DFT results

| Formula | Symmetry | Theory | Volume [Å³/atom] | experiment |
|---|---|---|---|---|
| La2WO6 | P212121 | r2SCAN meta-GGA | 15 | La2WO6 (Pmn21): volume = 15.04 Å³/atom (298 K, diffraction) |
| La3SbO7 | Cmcm | HSE06 hybrid DFT | 15 | - |
| double perovskite Sr2CeIrO6 | - | r2SCAN+U | 14 | volume = 14.07 Å³/atom (diffraction) |
| ScTa3N4 | P-3m1 | r2SCAN meta-GGA | 11 | - |